Formula, Symmetry, System, Theory, Result, observed
K₄Nb₃SbO₁₂, Cm, -, DFT-HSE06, calculated E_gap with SO coupling 3.53 eV, -
Ga₂Al₄O₉, P3̄c1, "temperature: 300, carriers: holes, doping: 19", r2SCAN's bands with HSE06's correction to the gap (with spin-orbit coupling), calculated E_gap with SO coupling 6.60 eV, -
ThOS, P4/nmm, "temperature: 300, carriers: holes, doping: 19", derived from HSE06 and from r2SCAN's bands with HSE06's correction to the gap (with spin-orbit coupling), calculated E_gap with SO coupling 1.89 eV, "optical gap 2.22 eV (at an unstated temperature, by optical absorption, on a single crystal)"
Mg₂OsH₆, R3̄, "gap: HSE06, wavelength: 532, thickness: 500", "HSE06, changed by as much as spin-orbit coupling changes PBE's", calculated E_gap with SO coupling 4.53 eV, -
Cs₂PoI₆, Fm3̄m, "gap: HSE06, wavelength: 589, thickness: 500", "HSE06, changed by as much as spin-orbit coupling changes PBE's", calculated E_gap with SO coupling 1.60 eV, -
Au2S, Pbcm, "temperature: 300, carriers: holes, doping: 19", r2SCAN's bands with HSE06's correction to the gap (with spin-orbit coupling), calculated E_gap with SO coupling 1.96 eV, -
ZrSeS, P3m1, "temperature: 300, bands: hse06, carriers: electrons, doping: 19", derived from HSE06+D3 and from r2SCAN's bands fitted to HSE06's (with spin-orbit coupling), calculated E_gap with SO coupling 0.95 eV, "ZrSeS (P-3m1): band gap 1.46 eV (single crystal, n-type, approximate)"
SnICl, Pnma, "temperature: 300, bands: hse06, carriers: holes, doping: 19", derived from HSE06 and from r2SCAN's bands fitted to HSE06's (with spin-orbit coupling), calculated E_gap with SO coupling 2.96 eV, -
NaZnPS₄, I4̄, -, derived from HSE06 and from r2SCAN's bands with HSE06's correction to the gap (with spin-orbit coupling), calculated E_gap with SO coupling 4.28 eV, -
Mg2GeO4, Imma, "temperature: 300, bands: hse06, carriers: electrons, doping: 19", derived from HSE06 and from r2SCAN's bands fitted to HSE06's (with spin-orbit coupling), calculated E_gap with SO coupling 4.97 eV, "Mg2GeO4 (spinel, Fd-3m): optical gap 5.1 eV (film, spectroscopic ellipsometry)"
AgAl₂AsSe₂, I4̄m2, "temperature: 300, carriers: holes, doping: 19", r2SCAN's bands with HSE06's correction to the gap (with spin-orbit coupling), calculated E_gap with SO coupling 1.84 eV, -
Cu2IBr, P-4m2, "temperature: 300, carriers: holes, doping: 19", r2SCAN's bands with HSE06's correction to the gap (with spin-orbit coupling), calculated E_gap with SO coupling 2.24 eV, -
sulvanite-type Cu3VTe4, P-43m, "temperature: 300, carriers: electrons, doping: 19", r2SCAN's bands with HSE06's correction to the gap (with spin-orbit coupling), calculated E_gap with SO coupling 1.07 eV, -
2H-SnS₂, -, "temperature: 600, carriers: electrons, doping: 20", r2SCAN's bands with HSE06's correction to the gap (with spin-orbit coupling), calculated E_gap with SO coupling 2.31 eV, SnS2 (P-3m1): band gap 2.34 eV (indirect absorption edge at 5-300 K)
rosiaite (PbSb₂O₆), -, "temperature: 300, carriers: holes, doping: 19", r2SCAN's bands with HSE06's correction to the gap (with spin-orbit coupling), calculated E_gap with SO coupling 3.23 eV, "band gap 3.54 eV (powder, UV-vis diffuse reflectance)"
dolomite CaMg(CO3)2, R-3, "gap: HSE06, wavelength: 589, thickness: 500", HSE06 (with r2SCAN's spin-orbit coupling added), calculated E_gap with SO coupling 7.21 eV; calculated E_g^dir − E_g (with SOC) 0.47 eV, -